Computed values

Compound  Space group  Method  V/N [Å3/atom]  measured
Al$_{2}$CaZn$_{10}$  Fmmm, no. 69  DFT (r2SCAN)  15.8  -
As$_{2}$FeSc$_{6}$  P$\bar{6}$2m, no. 189  DFT-PBEsol  19.0  -
ordered MgSe$_{0.2}$S$_{0.8}$  I4/mmm, no. 139  r2SCAN+rVV10  18.1  -
BrCaS$_{2}$Sb  C2/m, no. 12  r2SCAN+rVV10  26.6  -
PtRb$_{2}$Te$_{2}$  Immm, no. 71  r2SCANh  35.2  -
pyrite-type MnTe2  Pa-3  DFT (r2SCAN)  28.0  volume = 27.89 Å³/atom (diffraction)
Ca$_{2}$NbO$_{6}$Sc  P2$_{1}$/c, no. 14  DFT (r2SCAN)  12.2  -
fcc Fe  -  DFT (r2SCAN)  12.1  volume = 11.58 Å³/atom (diffraction)
Ba$_{2}$O$_{4}$V  P2$_{1}$/c, no. 14  r2SCANh  17.2  -
ordered Mg$_{0.25}$Cd$_{0.25}$Zn$_{0.5}$Te  I$\bar{4}$2m, no. 121  DFT (r2SCAN)  31.4  -
cryolite-type Cl$_{6}$Na$_{3}$Y  -  r2SCAN+rVV10  24.3  volume = 25.23 Å³/atom (293 K, diffraction)
Cr3Si-type PtTi$_{3}$  -  DFT (r2SCAN)  15.9  volume = 15.91 Å³/atom (diffraction)